Calculated properties

* SbNbAs2I2 (P-6m2): PET-MAD-S 1.6 (machine-learned potential) (remark: doubtful: it includes the strain energy of another functional's geometry) energy of formation -0.11 eV/atom
* Mn4Sb2O9 (Pbam): PBE+U energy of formation -1.84 eV/atom
* Hf2CuAl (P3m1): SevenNet-0 (machine-learned potential) energy of formation -0.11 eV/atom
* GeY3SbS7 (P3m1): vdW-DF-cx (remark: doubtful: it includes the strain energy of another functional's geometry) energy of formation -1.56 eV/atom
* RhCu3 (R-3m): PBE energy of formation 0.03 eV/atom
* Ba2CaHf3O9 (Cmmm): PBEsol (remark: doubtful) energy of formation -3.37 eV/atom
* Sr2MgPb2O7 (P-421m): LAK (remark: doubtful: it includes the strain energy of another functional's geometry) energy of formation -1.99 eV/atom
* Y2S2Te (I41md): SevenNet-l3i5 (machine-learned potential) energy of formation -1.51 eV/atom
* TiSiO4 (F-43m): PBE energy of formation -2.84 eV/atom
* KLaRu2O6 (I-42m): PBEsol (remark: doubtful) energy of formation -1.78 eV/atom
* HfSiC2 (P63mc): SevenNet-l3i5+D3(BJ) (machine-learned potential) energy of formation -0.03 eV/atom
* cubic BaZrO3 (Pm-3m): r2SCAN energy of formation -3.60 eV/atom; vs expt.: formation enthalpy = -1780 kJ/mol (298 K, Barin's thermochemical tables)